Computed values

| Crystal | Symmetry | Case | measured | Theory | Remark | Result |
|---|---|---|---|---|---|---|
| anticotunnite Na2S | - | neutral Na interstitial, 24-atom host supercell, S-rich regime | - | PBE+D3 | doubtful: it includes the strain energy of another functional's geometry | defect formation energy 3.87 eV |
| In | P63/mmc | (0001) surface, 5.4 Å film | In (I4/mmm): mean surface energy 0.674 J/m² (high temperature, near melting point) | DFT-PBEsol | - | surface energy 0.44 J/m2 |
| WTaSTe3 | Pm | - | - | MACE-MPA-0 (machine-learned potential) | - | volume 26.6 Å³/atom |
| MgSiN2 | R3m | (11-20) surface, 6.2 Å film | MgSiN2 (Pna21): smallest direct gap 6.35 eV (film, optical transmittance) | HSE06@PBE | - | theoretical smallest direct gap 2.953 eV |
| SnCuO2 | P4mm | sheet, 1 layer | - | PBE+D3(BJ) | - | cleavage energy 0.36 J/m2 |
| Bi2Te3 | R-3m | isolated sheet, 1 ML | Bi2Te3 (R-3m): ionisation energy 5.3 eV (photoemission threshold) | DFT (LDA) | - | ionization energy 5.54 eV |
| (11-20)-oriented LaYS3 surface | P3m1 | 9.0 Å thick film | - | HSE06@PBE | - | electron affinity 2.09 eV |
| NbSTe | R3m | - | - | DFT (LDA) | - | density of states within about 0.2 eV of the Fermi level 0.962 states/eV per atom; mean Fermi velocity 2.226 10⁵ m/s |
| orthorhombic GeSe | - | - | - | RPBE | doubtful | hole mass (harmonic mean over directions) 0.324 m_e |
| Ga4Al4As3Sb5 | P1 | substitutional Hg impurity at the Ga site (site 1 of 4), substitution level 1/8 | - | DFT-PBE | - | lattice constant a 4.258 Å; lattice constant b 7.405 Å; lattice constant c 14.75 Å; mean distance from the doped site to its 4 nearest neighbours 2.730 Å; change in volume per atom 0.790 % |
| (100)-oriented NbS2 surface | P4_2/mnm | 15.0 Å thick film | - | DFT (LDA) | - | density of states within about 0.2 eV of the Fermi level 0.618 states/eV per atom |
| CrOCl | - | isolated sheet | - | PBE+U | - | ionization energy 6.53 eV |
| Al2PAs | R3m | (11-20) surface, 7.9 Å film | - | DFT-r2SCAN | - | electron affinity 4.20 eV |
| MgCdZnO3 | Cm | substitutional Fe impurity at the Zn site, substitution level 1/6 | - | DFT-PBEsol | doubtful: the moment doesn't fit the electron count, so bands are partly filled on this k-mesh | theoretical widest gap near the Fermi level 0.527 eV; theoretical gap between filled and empty levels 0.000 eV |
| HfTi4VN6 | P3m1 | - | - | GFN1-xTB (tight binding) | - | bulk modulus 224 GPa |
| rocksalt NiH | - | - | a = 3.74 Å (NaCl type) | DFT-r2SCAN | - | lattice constant a 3.681 Å; density 7.949 g/cm³; mean distance to the nearest neighbour 1.841 Å; shortest distance between two atoms 1.841 Å |
| (010)-oriented Pt2Mo-type VNi2 surface | Immm | 3.5 Å thick film | - | DFT-r2SCAN | doubtful: it includes the strain energy of another functional's geometry | surface energy 3.16 J/m2 |
| (010)-oriented PtNiGeSi surface | P2_1/m | 3.6 Å thick film | - | DFT-PBE | - | work function 4.52 eV |
| β-tin Si | - | neutral N interstitial defect, 32-atom cell, chemical potentials of the pure elements | - | PET-OMAD-S (machine-learned potential) | - | defect formation energy 0.09 eV |
| Ni3S2 | - | (10-11) film, about 8 Å thick, with V for the outermost Ni | - | DFT-r2SCAN | - | density of states within about 0.2 eV of the Fermi level 0.578 states/eV per atom; spin polarisation near the Fermi level 25.61 %; largest spin moment on one atom 2.164 μB |
| (010)-oriented FeTeS surface | Pmn2_1 | 4.9 Å thick film | - | MACE-MPA-0 (machine-learned potential) | - | surface energy 0.60 J/m2 |
| Pt4Ni3 | Cm | - | - | DFT-PBEsol | - | lattice constant a 11.40 Å; lattice constant b 2.691 Å; lattice constant c 6.487 Å; β of the conventional cell 110.9 ° |
| ScAl2In3N6 | P2/m | - | - | DFT (LDA) | doubtful: it includes the strain energy of another functional's geometry | energy of mixing from ScInN2 and AlInN2 in the P2/m structure 41.34 meV/atom |
| Hf3CN2 | P-3m1 | neutral Hf monovacancy (next to 6 N), 24-atom cell, chemical potentials of the pure elements | - | DFT-PBEsol | doubtful | defect formation energy 3.37 eV |